First-principles data

Crystal, Symmetry, System, Functional, Remark, Result, expt.
LaCu2Si2, "I4/mmm, #139", "Ga at the Si position, substituted fraction x = 1/10", GGA-PBEsol, -, N(E) within ~0.4 eV of E_F 0.307 states/eV per atom, -
InGaSSe, P-6m2, -, PBEsol+D3(BJ), -, theoretical width of the largest electronic gap close to E_F 0.587 eV; theoretical occupied-unoccupied gap 0.587 eV, -
ordered Mg0.2Zn0.8O, "I-4, #82", -, rigid-ion Morse (force field), without LO-TO splitting, highest Γ-point phonon frequency 603 cm⁻¹, -
AgGaNBr, "R3m, #160", "(11-20)-oriented surface, 6.7 Å slab", GGA-PBEsol, -, surface energy γ 0.49 J/m^2, -
ordered Mg0.6Zn0.4O, "R-3m, #166", "neutral vacant Zn site, 40-atom supercell", PBE+D3(BJ), -, net spin magnetic moment per cell 1.906 μ_B; maximum site-projected spin moment 0.175 μ_B, -
Ga2CO, "P3m1, #156", "(11-20)-oriented surface, 9.9 Å slab", GGA-PBEsol, -, workfunction 4.97 eV, -
SnSi4Ge4C, "Cm, #8", -, optB88-vdW, -, N(E) within ~0.4 eV of E_F 0.090 states/eV per atom; enthalpy of mixing ΔH_mix from the Cm end members SnSi4Ge5 and SnSi4C5 170.0 meV atom⁻¹, -
alpha-tungsten trioxide, "P4/ncc, #130", "N at the O position (next to 1 W), 4.17% N doping", mBJ, -, net spin magnetic moment per cell 1 μ_B, -
RuO2, P42/mnm, "(100) surface, 11.2 Å film", r²SCAN, doubtful: it includes the strain energy of another functional's geometry, surface energy γ 1.72 J/m^2, -
3C-SiC, F-43m, "(110) surface, 9.3 Å film, hydrogen-capped", GGA-PBE, -, VBM depth below vacuum 5.09 eV, -
6R-calcium disilicide, "R-3m, #166", "neutral vacant Si site (site 2 of 2), 24-atom supercell", GGA-PBEsol, -, N(E) within ~0.4 eV of E_F 0.274 states/eV per atom, -
beta-Ga2O3, C2/m, "(100) surface, 12.1 Å film", PBE0@PBE, -, theoretical smallest direct gap 4.416 eV, "bulk Ga2O3 (β, monoclinic, C2/m): smallest direct gap 4.76 eV"
TiIrO4, Cmmm, "neutral O vacancy (next to 2 Ir and 1 Ti), 24-atom cell", r²SCAN, -, N(E) within ~0.4 eV of E_F 0.410 states/eV per atom, -
copper, -, -, GGA-PBEsol, -, average volume per atom 11.4 A^3/atom, volume 11.50 Å³/atom (diffraction)
orthorhombic chromium monoboride, -, "(001)-oriented surface, 5.8 Å slab", GGA-PBEsol, -, total magnetic moment per atom 0.27 μ_B/atom, -
CdTe, -, "(110) film, about 9 Å thick", GGA-PBEsol, -, E_vac − E_CBM 4.01 eV, -
Ca2ZnN2, "I4/mmm, #139", "(110)-oriented surface, 10.0 Å slab", LDA, -, E_vac − E_CBM 2.93 eV, -
ordered Hf0.5Zr0.5O2, "P21/c, #14", -, PBE0@PBE, -, theoretical bandgap energy 6.35 eV, -
CaCuP, "P63/mmc, #194", "Cd at the Cu position, 25% Cd doping", WC, -, N(E) within ~0.4 eV of E_F 0.254 states/eV per atom, -
ordered Sn0.5Ge0.5S0.5Se1.5, "P3m1, #156", -, r2SCAN+D3(BJ), -, theoretical occupied-unoccupied gap 0.164 eV, -
TiPtSe4, P-3m1, "Rh substituting for Pt, 1 in 6", PBE+D3(BJ), "doubtful: the average over energy may be far from the value at the Fermi level itself, and can even change the other way", N(E) within ~0.4 eV of E_F 0.358 states/eV per atom, -
Zr2Ti3Nb, P-6m2, -, LDA, doubtful: it includes the strain energy of another functional's geometry, enthalpy of mixing ΔH_mix from the P-6m2 end members ZrTi2 and ZrNb2 16.47 meV atom⁻¹, -
Ga2OSTe, "Imm2, #44", "As at the Te position (site 2 of 2), substituted fraction x = 1/6", PET-OMat-S (machine-learned potential), -, substitution energy E_sub 1.18 eV, -
TaV4Mo, "F-43m, #216", "neutral vacant Mo site, 24-atom supercell", GGA-PBEsol, -, N(E) within ~0.4 eV of E_F 1.087 states/eV per atom, -